According to DFT (PBE), MgMnF4 (space group Cmmm) (+3% uniaxial strain along [010], other dimensions held) has a largest spin moment on one atom of 4.484 μB, an energy relative to the unstrained cell of 4.146 meV/atom and a uniaxial stress, positive in tension of 4.164 GPa.

At the vdW-DF level, VWO5 (space group Cc) shows a largest spin moment on one atom of 0.926 μB.

According to PBE+U, RbSr2V3O10 (space group P4/mmm) has a largest spin moment on one atom of 0.000 μB.

At the r2SCAN meta-GGA level, HfCu3O4 (space group P2/m) (at 1.5 GPa) shows a largest spin moment on one atom of 0.605 μB.

According to HSE06 hybrid DFT, VSnTe4 (space group P2/m) has a largest spin moment on one atom of 1.770 μB.

According to DFT (PBEsol), W6PtCo (space group Pm-3) (remark: doubtful) has a largest spin moment on one atom of 1.118 μB.

At the PBE+U level, Sr4Fe3F14 (space group P-62m) shows a largest spin moment on one atom of 3.770 μB.

According to DFT (PBE), Y2Co3Ge5 (space group C2/c) has a largest spin moment on one atom of 0.510 μB.

At the PBE+U level, Gd2CoGa8 (space group P4/mmm) shows a largest spin moment on one atom of 6.910 μB.

According to DFT-LDA, NaLiFe2F6 (space group Amm2) (+1% uniaxial strain along [001]) has a largest spin moment on one atom of 3.638 μB.

At the DFT (PBEsol) level, a nanosheet of GeCrTe3 shows a largest spin moment on one atom of 3.073 μB.

According to DFT (PBEsol), Li2CrF6 (space group P4_2/mnm) (-0.5% uniaxial strain along [001]) has a largest spin moment on one atom of 1.917 μB, an energy relative to the unstrained cell of 0.155 meV/atom and a uniaxial stress, positive in tension of -0.461 GPa.

At the DFT (PBE) level, ZrMoMn (space group Amm2) shows a largest spin moment on one atom of 1.340 μB.

According to r2SCAN+rVV10, Fe2H3P3O9 (space group P6_3/m) (remark: not the ground state) has a largest spin moment on one atom of 3.928 μB.

According to PBE+U, SrMnO3 (space group P6_3/mmc) (spins alternating (0001) planes) has a largest spin moment on one atom of 2.869 μB. Experiment gives SrMnO3 (cubic, Pm-3m) an ordered moment of 2.6 μB (for Mn, 77 K).

According to PBE+U, LaV2PbO6 (space group Cmmm) has a largest spin moment on one atom of 1.470 μB.

According to HSE03, rutile MnF2 (space group P4_2/mnm) (+1.2% biaxial strain in the (001) plane) (remark: not the ground state) has a largest spin moment on one atom of 4.652 μB. When unstrained MnF2 (P42/mnm) is measured, the ordered moment is 5.12 μB (for Mn, neutron powder diffraction).

At the HSE06 hybrid DFT level, Sr2HfRuO6 (space group P4/mmm) shows a largest spin moment on one atom of 1.508 μB.

At the HSE06 hybrid DFT level, Mn6IrPtN2 (space group P4/mmm) (remark: doubtful) shows a largest spin moment on one atom of 3.969 μB.

At the DFT (PBE) level, MnS (space group R-3m) (+1.6% biaxial strain in the (0001) plane, other dimensions held) shows a largest spin moment on one atom of 4.125 μB. Measurements on unstrained MnS (α, Fm-3m) find an ordered moment of 5 μB (for Mn, low temperature, neutron diffraction).

At the HSE06 hybrid DFT level, Pb2HfRuO6 (space group P4/mmm) shows a largest spin moment on one atom of 1.152 μB.

At the AM05 level, Fe (space group Fm-3m) (remark: doubtful) shows a largest spin moment on one atom of 0.340 μB. Measurements on Fe (γ, Fm-3m) find an ordered moment of 0.7 μB (for Fe, neutron diffraction).

At the revTPSS level, Pb2CoWS6 (space group Fm-3m) (at 8 GPa) shows a largest spin moment on one atom of 0.864 μB.

According to PBE+U, K2V4O9 (space group C2/m) has a largest spin moment on one atom of 1.100 μB.

At the PBE+U level, KLiMnO2 (space group C2/m) shows a largest spin moment on one atom of 4.460 μB.

According to HSE03, Co3ZnF8 (space group P2/m) (+3% uniaxial strain along [010]) has a largest spin moment on one atom of 2.797 μB.

According to PBE+U, Ba2EuBr6 (space group P4_2/mnm) has a largest spin moment on one atom of 6.740 μB.

According to DFT (PBE), Gd2O2Te (space group I4/mmm) (on the lattice of La2O2Te) has a largest spin moment on one atom of 6.763 μB.

According to PBE+U, a nanosheet of MnBi2Se4 has a largest spin moment on one atom of 4.623 μB.

According to PBE+U, Sr4NiV2O10 (space group I4/mmm) has a largest spin moment on one atom of 1.590 μB.

At the PBE+U level, Na4CrAuO5 (space group Cmcm) shows a largest spin moment on one atom of 2.890 μB.

According to r2SCAN meta-GGA, CsMnCl3 (space group R-3m) (+3% uniaxial strain along [1-100]) (remark: not the ground state) has a largest spin moment on one atom of 4.522 μB.